First-principles data

wurtzite ZnTe (P6_3mc, hexagonal) was studied in DFT (LDA), where its energy of formation equals -0.37 eV/atom. In the lab, ZnTe (zincblende, F-43m) shows a formation enthalpy of -119.2 kJ/mol, or -0.6177 eV/atom (298 K).
A15 Nb3Sn (Pm-3n) was studied in DFT-PBE, where its energy of formation equals -0.17 eV/atom. Experimentally, NbSn0.3333 (alloy, Pm-3n) has a formation enthalpy of -21.59 kJ/mol (298 K, Knudsen effusion mass spectrometry at high temperature).